DFT results

Calculations on gamma-titanium aluminide [P4/mmm, #123] (under an applied pressure of 10 GPa) with r2SCAN yield a computed electronic band gap of 0.00 eV. Experiment gives TiAl (phase not stated) at ambient pressure a band gap of 0 eV (metallic, no gap).

With PBEsol, we obtain for Cu3Pt2 [P-3m1, #164] an average DOS within approximately ±0.2 eV of the Fermi level of 0.929 states/eV per atom.

With TASK, we obtain for cesium auride (CsAu) [Pm-3m, #221] a computed electronic band gap of 2.47 eV. Experimentally, CsAu (Pm-3m) has a band gap of 2.5 eV.

Calculations on AgFe [P4/mmm, #123] with PBEsol yield a net magnetization of 1.41 μ_B/atom.

Calculations on Al2PSb [P-4m2, #115] (under an applied pressure of 2 GPa) with PBE0@PBE yield a computed electronic band gap of 1.77 eV.

Calculations on potassium azide (KN3) [R-3m, #166] with SevenNet-l3i5+D3(BJ) (machine-learned potential) yield a second-order elastic constant C11 of 31.05 GPa, a second-order elastic constant C12 of 16.78 GPa, a second-order elastic constant C13 of 18.16 GPa, a second-order elastic constant C33 of 55.60 GPa and a second-order elastic constant C44 of -1.74 GPa.

Calculations on body-centered cubic lithium metal ((001) biaxial strain, ε = +0.8%) with MEAM (force field) yield an average volume per atom of 22.2 Å3/atom. When unstrained Li (Im-3m) is measured, the volume is 21.63 Å³/atom (293 K, diffraction).

Calculations on zinc blende ZnS [F-43m, #216] (+1.5% [111] uniaxial strain) with PBE+D3 yield an average volume per atom of 20.0 Å3/atom. Experimentally, unstrained ZnS (F-43m) has a volume of 19.84 Å³/atom (diffraction).

Calculations on NTiW [R3m, #160] with SevenNet-l3i5 (machine-learned potential) yield an enthalpy of formation of -0.72 eV atom⁻¹.

With PBEsol, we obtain for iron diarsenide (FeAs2) [Pnnm, #58] (+3% [100] uniaxial strain) a strain energy of 11.23 meV/atom and a stress along the uniaxial loading direction (positive for tension) of 8.197 GPa.

With MACE-MPA-0 (machine-learned potential), we obtain for wurtzite InN [P63mc] (at 10 GPa) an average volume per atom of 15.0 Å3/atom. As measured, InN (P63mc) at ambient pressure has a volume of 15.39 Å³/atom (diffraction).

With r2SCAN, we obtain for NiAs-type CuSn [P63/mmc, #194] (+2% [0001] uniaxial strain) a (ρλ)_ab of 8.656 10⁻¹⁶ Ω m², a ρλ along the c-axis of 10.43 10⁻¹⁶ Ω m², a strain energy of 2.830 meV/atom and a stress along the uniaxial loading direction (positive for tension) of 2.438 GPa.

Calculations on wurtzite mercury sulfide with PBE (remark: doubtful: it includes the strain energy of another functional's geometry) yield a ΔE relative to the ZB phase of 3.01 meV/atom.

Calculations on Ba2MgSe6W [Fm-3m, #225] with PBEsol (remark: without LO-TO splitting) yield a maximum zone-center phonon frequency (no LO-TO splitting) of 275 1/cm.

With PET-OMAD-S (machine-learned potential), we obtain for cubic ruthenium diselenide (under an applied pressure of 6 GPa) an average volume per atom of 16.6 Å3/atom. Measurements on RuSe2 (Pa-3) at ambient pressure find a volume of 17.42 Å³/atom (diffraction).

Calculations on rosiaite (lead metaantimonate) ((0001) biaxial strain, ε = -1%) with PBEsol yield an average volume per atom of 14.6 Å3/atom. Experiment gives unstrained PbSb2O6 (P-31m) a volume of 14.54 Å³/atom (diffraction).